DFT results

In the lab, unstrained LaNi2P2 (I4/mmm) shows a volume of 15.47 Å³/atom (diffraction). According to r2SCAN+SOC, LaNi2P2 in I4/mmm (+1% biaxial strain in the (001) plane) has a volume of 15.6 Å³ per atom.
According to HSE06+D3, triclinic SeTe2 in P1 (+1% biaxial strain in the (001) plane) has a longest distance from Se to its first shell of neighbours of 2.591 Å and a strain normal to the (001) plane of 0.171 %.
In the lab, ZnSe (F-43m) shows a formation enthalpy of -157.8 kJ/mol (α, 298.15 K, second-law evaluation, uncertainty 13, torsion-effusion vapour pressure). According to HSE06 hybrid DFT, zinc-blende ZnSe in F-43m (remark: doubtful: it includes the strain energy of another functional's geometry) has an energy of formation of -0.87 eV per atom.
At the optB86b-vdW level, monoclinic C2N2NiSSe in Cm shows a largest spin moment on one atom of 1.270 μB.
According to r2SCAN meta-GGA, tetragonal As2LuO8Sc in I-4m2 (+1.5% shear strain between [001] and [100]) has a lowest optical phonon at the zone centre (negative if imaginary) of 91.53 cm⁻¹, a mean electronic relative permittivity of 3.643 and a long-wavelength refractive index (mean over directions) of 1.909.
At the MACE-MPA-0 (machine-learned potential) level, rhombohedral AsGa5P2Sb2 in R3m shows a volume of 24.8 Å³ per atom.
At the PBEsol+U level, MoRuIrO6 in P3m1 (+1% biaxial strain in the (0001) plane) shows a net moment of 0.22 μB per atom.
At the HISS level, tetragonal GeO4Ti in I-4m2 (-2.4% biaxial strain in the (110) plane) shows a volume of 10.5 Å³ per atom.
According to DFT (PBEsol), orthorhombic BiLi6Sb in Pmmn (2 + 2 superlattice) has a hole mass (harmonic mean over directions) of 0.249 m_e, a shear modulus (Hill average) of 25.37 GPa, a Young's modulus (Hill average) of 60.16 GPa, a Poisson's ratio (Hill average) of 0.186, a longitudinal speed of sound in a polycrystal of 3.881 km/s and a transverse speed of sound in a polycrystal of 2.411 km/s.
According to r2SCAN+rVV10+SOC, orthorhombic NbP2Ta in Pmm2 has a volume of 15.7 Å³ per atom.
At the HSE06 hybrid DFT level, monoclinic O8Pb2Ti3 in C2/m shows a calculated smallest direct gap of 3.091 eV.
Measurements on SnSe2 (CdI2 type (C6), P-3m1) at ambient pressure find a smallest direct gap of 1.62 eV (direct transition, optical absorption). At the DD-r2SCANH level, 1T-tin(IV) selenide in P-3m1 (at 2 GPa) shows a calculated smallest direct gap of 1.885 eV.